DFT results

## BaC<sub>2</sub>F<sub>2</sub>O<sub>6</sub>Pb<sub>2</sub> in R-3m
r2SCAN+D3(BJ) results
a-axis length: 5.158 angstrom
c lattice constant: 23.34 angstrom
expt.: a = 5.186, c = 23.488 Å (293 K, diffraction)

## Ca2La4As3N2 in I4/mmm
r2SCAN meta-GGA results
a-axis length: 4.866 angstrom
c lattice constant: 24.14 angstrom

## HfSe<sub>3</sub>TaTe in P3m1, As<sub>Te</sub>, 1 in 4
r2SCAN+D3(BJ) results
a-axis length: 3.660 angstrom
c lattice constant: 12.68 angstrom
mean distance between the dopant and its 3 nearest neighbours: 2.572 angstrom
relative variation of the volume per atom: -1.188 %

## Al<sub>3</sub>CoTi<sub>4</sub> in Cm
DFT (PBEsol) results
a-axis length: 10.58 angstrom
unit-cell edge length b: 2.997 angstrom
c lattice constant: 9.087 angstrom
density: 4.560 g/cm³
mean nearest-neighbour distance: 2.597 angstrom
mean interatomic distance between cobalt and its 12 nearest neighbouring atoms: 2.706 angstrom

## Sr3RhN3 in P63/m, Ga substituting for Rh, 1 in 4
r2SCAN meta-GGA results
a-axis length: 7.637 angstrom
c lattice constant: 5.333 angstrom
mean distance between the dopant and its 3 nearest neighbours: 1.905 angstrom
relative variation of the volume per atom: -0.064 %

## TaNbRu4Co2 in Pmm2, Zr substituting for Ta, 1 in 4
r2SCAN meta-GGA results
a-axis length: 3.796 angstrom
unit-cell edge length b: 3.821 angstrom
c lattice constant: 7.568 angstrom
mean distance between the dopant and its 12 nearest neighbours: 2.756 angstrom
relative variation of the volume per atom: 0.686 %

## La<sub>4</sub>NiPt<sub>3</sub> in Pmm2
r2SCAN meta-GGA results
a-axis length: 3.975 angstrom
unit-cell edge length b: 4.481 angstrom
c lattice constant: 11.12 angstrom

## AgAl in Fd-3m, In<sub>Al</sub>, 1 in 16
r2SCAN meta-GGA results
a-axis length: 8.119 angstrom
mean distance between the dopant and its 12 nearest neighbours: 2.941 angstrom
relative variation of the volume per atom: 1.555 %

## CsCl-type neptunium monoarsenide
DFT (PBEsol) results
a-axis length: 3.439 angstrom
density: 12.73 g/cm³
mean nearest-neighbour distance: 2.979 angstrom
mean interatomic distance between arsenic and its 8 nearest neighbouring atoms: 2.979 angstrom

## Al<sub>2</sub>Co<sub>3</sub>Fe in P4/mmm
DFT (PBEsol) results
a-axis length: 2.824 angstrom
c lattice constant: 8.446 angstrom

## Cu2HgSnTe4 in I-42m, Pd substituting for Sn, 1 in 4
r2SCAN meta-GGA results
a-axis length: 6.236 angstrom
c lattice constant: 12.17 angstrom
mean distance between the dopant and its 4 nearest neighbours: 2.601 angstrom
relative variation of the volume per atom: -2.328 %

## ZrGeO4 in I41/a, Bi substituting for Zr, 12.5% Bi
r2SCAN meta-GGA results
a-axis length: 4.888 angstrom
c lattice constant: 10.69 angstrom
mean distance between the dopant and its 8 nearest neighbours: 2.314 angstrom
relative variation of the volume per atom: 1.537 %

## BaCdOS, (11-20) thin film, about 8 Å thick (on the ordered crystal's own axes)
DFT (PBEsol) results
a-axis length: 7.228 angstrom
unit-cell edge length b: 12.24 angstrom
mean nearest-neighbour distance: 2.262 angstrom
height difference Δz between the highest and lowest atoms: 6.415 angstrom

## CoGeLiZr in F-43m
r2SCAN meta-GGA results
a-axis length: 6.010 angstrom

## CoAl6Si2 in P31m, Ni substituting for Si, 1 in 12
r2SCAN meta-GGA results
a-axis length: 6.560 angstrom
c lattice constant: 3.630 angstrom
mean distance between the dopant and its 9 nearest neighbours: 2.484 angstrom
relative variation of the volume per atom: -0.413 %

## AlB<sub>4</sub>N<sub>3</sub>P<sub>2</sub> in Imm2, Ge<sub>P</sub>, 1 in 10
DFT (PBEsol) results
a-axis length: 2.955 angstrom
unit-cell edge length b: 14.82 angstrom
c lattice constant: 4.224 angstrom
mean distance between the dopant and its 3 nearest neighbours: 1.996 angstrom
relative variation of the volume per atom: 0.276 %

## Co<sub>2</sub>F<sub>6</sub>Fe in P-31m, Al<sub>Co</sub>, 1 in 6
DFT (PBEsol) results
a-axis length: 4.956 angstrom
c lattice constant: 4.755 angstrom
mean distance between the dopant and its 6 nearest neighbours: 1.830 angstrom
relative variation of the volume per atom: 1.002 %

## Ba<sub>2</sub>O<sub>6</sub>RuTi in P4/mmm
r2SCAN meta-GGA results
a-axis length: 3.997 angstrom
c lattice constant: 8.018 angstrom

## MnO<sub>6</sub>Pd<sub>2</sub> in P-31m
r2SCAN+rVV10 results
a-axis length: 5.163 angstrom
c lattice constant: 4.269 angstrom
density: 6.129 g/cm³
mean nearest-neighbour distance: 1.935 angstrom
average interlayer distance d: 4.269 angstrom

## CaGaIrSn in Cmc2<sub>1</sub>
r2SCAN meta-GGA results
a-axis length: 4.268 angstrom
unit-cell edge length b: 10.61 angstrom
c lattice constant: 7.290 angstrom
density: 8.463 g/cm³
mean nearest-neighbour distance: 2.723 angstrom
minimum distance between any two atoms: 2.608 angstrom

## C<sub>3</sub>Si<sub>5</sub> in P3m1
r2SCAN meta-GGA results
a-axis length: 3.196 angstrom
c lattice constant: 11.07 angstrom

## U3Pd3Sb4 in I-43d
DFT (PBEsol) results
a-axis length: 9.587 angstrom
expt.: a = 9.684 Å

## As<sub>5</sub>Ga<sub>8</sub>Sb<sub>3</sub> in Pmm2, Ge<sub>As</sub> (site 1 of 4), 1 in 10
r2SCAN meta-GGA results
a-axis length: 4.103 angstrom
unit-cell edge length b: 8.277 angstrom
c lattice constant: 11.75 angstrom
mean distance between the dopant and its 4 nearest neighbours: 2.434 angstrom
relative variation of the volume per atom: -0.030 %

## AgCo in P-3m1, Ni<sub>Co</sub> (3-fold site), 25% Ni
DFT (PBEsol) results
a-axis length: 2.682 angstrom
c lattice constant: 17.65 angstrom
mean distance between the dopant and its 3 nearest neighbours: 2.383 angstrom
relative variation of the volume per atom: 0.020 %